Q: What does HSE06 give for Cs2SiCl5I (I4mm)?
A: The elastic modulus C13 is 5.51 GPa, the elastic modulus C33 is 10.87 GPa, the elastic modulus C44 is 5.08 GPa, the polycrystalline Poisson's ratio ν (Hill average) is 0.263, the aggregate compressional wave velocity V_P is 2.159 km s⁻¹ and the isotropic aggregate V_S is 1.224 km s⁻¹.

Q: What does GGA-PBEsol give for Au4 Co3 (I4/mmm)?
A: The elastic modulus C13 is 165.5 GPa, the elastic modulus C33 is 205.3 GPa, the elastic modulus C44 is 56.88 GPa, the highest spin magnetic moment among all atomic sites is 1.816 μ_B, the polycrystalline Poisson's ratio ν (Hill average) is 0.385 and the aggregate compressional wave velocity V_P is 3.927 km s⁻¹.

Task: estimate the GGA-PBEsol result for Mg1 Ni1 Sc2 (P4/mmm).
Answer: elastic modulus C13 55.76 GPa, elastic modulus C33 59.86 GPa, elastic modulus C44 48.87 GPa, polarization-averaged intraband plasma energy 4.146 eV, intraband plasma energy for polarisation parallel to the basal plane 4.435 eV and unscreened plasma frequency along c 3.495 eV

Task: estimate the SG4 result for LiYTe2 (P-3m1).
Answer: elastic modulus C13 14.74 GPa, elastic modulus C33 64.01 GPa, elastic modulus C44 26.73 GPa, polycrystalline Poisson's ratio ν (Hill average) 0.206, aggregate compressional wave velocity V_P 3.595 km s⁻¹ and isotropic aggregate V_S 2.188 km s⁻¹

Task: estimate the HSE06 result for NbVMo2 (P4/mmm).
Answer: elastic modulus C13 159.2 GPa, elastic modulus C33 403.3 GPa, elastic modulus C44 35.90 GPa, polycrystalline Poisson's ratio ν (Hill average) 0.380, aggregate compressional wave velocity V_P 5.972 km s⁻¹ and isotropic aggregate V_S 2.630 km s⁻¹

Q: What does GGA-PBEsol give for Pd1 Te1 Y2 (R-3m)?
A: The elastic modulus C13 is 56.60 GPa, the elastic modulus C33 is 108.3 GPa, the elastic modulus C44 is 34.67 GPa, the polarization-averaged intraband plasma energy is 3.046 eV, the intraband plasma energy for polarisation parallel to the basal plane is 2.935 eV and the unscreened plasma frequency along c is 3.255 eV.

Task: estimate the HSE06 result for Cu2 Rh1 Sc1 (P4/mmm).
Answer: elastic modulus C13 103.6 GPa, elastic modulus C33 196.7 GPa, elastic modulus C44 85.14 GPa, polycrystalline Poisson's ratio ν (Hill average) 0.315, aggregate compressional wave velocity V_P 5.188 km s⁻¹ and isotropic aggregate V_S 2.698 km s⁻¹

Q: What does HISS+SOC give for As1 Li1 Sr1 (P-6m2)?
A: The elastic modulus C13 is 8.29 GPa, the elastic modulus C33 is 97.23 GPa, the elastic modulus C44 is 19.33 GPa, the polycrystalline Poisson's ratio ν (Hill average) is 0.209, the aggregate compressional wave velocity V_P is 4.585 km s⁻¹ and the isotropic aggregate V_S is 2.782 km s⁻¹.

Task: estimate the GGA-PBEsol result for C1 Si1 Ti2 (R3m).
Answer: elastic modulus C13 101.2 GPa, elastic modulus C33 350.4 GPa, elastic modulus C44 139.6 GPa, polycrystalline Poisson's ratio ν (Hill average) 0.204, aggregate compressional wave velocity V_P 8.797 km s⁻¹ and isotropic aggregate V_S 5.367 km s⁻¹

Q: What does GGA-PBEsol give for Fe1 Ir1 Si2 (P4/mmm)?
A: The elastic modulus C13 is 215.9 GPa, the elastic modulus C33 is 370.0 GPa, the elastic modulus C44 is 83.24 GPa, the polycrystalline Poisson's ratio ν (Hill average) is 0.340, the aggregate compressional wave velocity V_P is 6.000 km s⁻¹ and the isotropic aggregate V_S is 2.955 km s⁻¹.

Task: estimate the HSE06 result for Ag1 Hf1 Pt2 (I4/mmm).
Answer: elastic modulus C13 166.1 GPa, elastic modulus C33 313.3 GPa, elastic modulus C44 112.0 GPa, polycrystalline Poisson's ratio ν (Hill average) 0.310, aggregate compressional wave velocity V_P 4.334 km s⁻¹ and isotropic aggregate V_S 2.272 km s⁻¹

Task: estimate the GGA-PBEsol result for ordered Mg0.25Cd0.5Hg0.25Se (I-42m).
Answer: elastic modulus C13 44.85 GPa, elastic modulus C33 62.54 GPa, elastic modulus C44 21.86 GPa, polycrystalline Poisson's ratio ν (Hill average) 0.365, aggregate compressional wave velocity V_P 3.504 km s⁻¹ and isotropic aggregate V_S 1.615 km s⁻¹

Task: estimate the GGA-PBEsol result for Be1 Cs4 P2 (R-3m).
Answer: elastic modulus C13 6.19 GPa, elastic modulus C33 35.85 GPa, elastic modulus C44 5.35 GPa, polycrystalline Poisson's ratio ν (Hill average) 0.296, aggregate compressional wave velocity V_P 2.612 km s⁻¹ and isotropic aggregate V_S 1.406 km s⁻¹

Q: What does GGA-PBEsol give for C1 Mg1 Ti2 (R3m)?
A: The elastic modulus C13 is 33.17 GPa, the elastic modulus C33 is 181.4 GPa, the elastic modulus C44 is 10.25 GPa and the polycrystalline Poisson's ratio ν (Hill average) is 0.343.

Task: estimate the LDA result for Mg1 Sc2 Se4 (I-42m).
Answer: elastic modulus C13 22.58 GPa, elastic modulus C33 33.96 GPa, elastic modulus C44 11.42 GPa and polycrystalline Poisson's ratio ν (Hill average) 0.368

Task: estimate the BEEF-vdW result for RbAuF6 (R-3).
Answer: elastic modulus C13 7.28 GPa, elastic modulus C33 37.59 GPa, elastic modulus C44 4.19 GPa, polycrystalline Poisson's ratio ν (Hill average) 0.307, aggregate compressional wave velocity V_P 2.447 km s⁻¹ and isotropic aggregate V_S 1.291 km s⁻¹

Task: estimate the GGA-PBEsol result for F4 La2 Sr1 Te2 (I4/mmm).
Answer: elastic modulus C13 52.45 GPa, elastic modulus C33 103.4 GPa, elastic modulus C44 41.92 GPa, polycrystalline Poisson's ratio ν (Hill average) 0.271, aggregate compressional wave velocity V_P 4.499 km s⁻¹ and isotropic aggregate V_S 2.522 km s⁻¹

Q: What does GGA-PBEsol give for PdAgN2 (R-3m)?
A: The elastic modulus C13 is 138.9 GPa, the elastic modulus C33 is 411.0 GPa, the elastic modulus C44 is 28.18 GPa, the polarization-averaged intraband plasma energy is 3.894 eV, the intraband plasma energy for polarisation parallel to the basal plane is 3.961 eV and the unscreened plasma frequency along c is 3.756 eV.

Task: estimate the GGA-PBEsol result for ordered Al0.4In0.4Ga0.2N (R-3m).
Answer: elastic modulus C13 91.68 GPa, elastic modulus C33 481.2 GPa, elastic modulus C44 119.2 GPa, polycrystalline Poisson's ratio ν (Hill average) 0.246, aggregate compressional wave velocity V_P 7.553 km s⁻¹ and isotropic aggregate V_S 4.381 km s⁻¹

Q: What does HSE06 give for Ca1 F6 Li1 Sc1 (P-6)?
A: The elastic modulus C13 is 66.05 GPa, the elastic modulus C33 is 155.9 GPa, the elastic modulus C44 is 52.17 GPa, the polycrystalline Poisson's ratio ν (Hill average) is 0.302, the aggregate compressional wave velocity V_P is 6.504 km s⁻¹ and the isotropic aggregate V_S is 3.464 km s⁻¹.

Task: estimate the GGA-PBEsol result for Ba1 F4 Sn1 (P4/mmm).
Answer: elastic modulus C13 52.26 GPa, elastic modulus C33 107.7 GPa, elastic modulus C44 19.00 GPa, polycrystalline Poisson's ratio ν (Hill average) 0.353, aggregate compressional wave velocity V_P 4.408 km s⁻¹ and isotropic aggregate V_S 2.103 km s⁻¹

As measured, Cu1 O1 (C2/c) has a Poisson's ratio of 0.31 (polycrystal, measured elastic data extrapolated to full density).
Task: estimate the r²SCAN result for Cu1 O1 (P4_2/mmc).
Answer: elastic modulus C13 140.0 GPa, elastic modulus C33 381.5 GPa, elastic modulus C44 7.67 GPa and polycrystalline Poisson's ratio ν (Hill average) 0.436

Q: What does GGA-PBEsol give for Cu2 Sc1 Y1 (P4/mmm)?
A: The elastic modulus C13 is 65.98 GPa, the elastic modulus C33 is 135.7 GPa, the elastic modulus C44 is 39.77 GPa, the polarization-averaged intraband plasma energy is 4.739 eV, the intraband plasma energy for polarisation parallel to the basal plane is 5.020 eV and the unscreened plasma frequency along c is 4.120 eV.

Q: What does HSE06 give for Sr2CuAg (P4/mmm)?
A: The elastic modulus C13 is 15.05 GPa, the elastic modulus C33 is 44.49 GPa, the elastic modulus C44 is 12.86 GPa, the polycrystalline Poisson's ratio ν (Hill average) is 0.264, the aggregate compressional wave velocity V_P is 3.015 km s⁻¹ and the isotropic aggregate V_S is 1.707 km s⁻¹.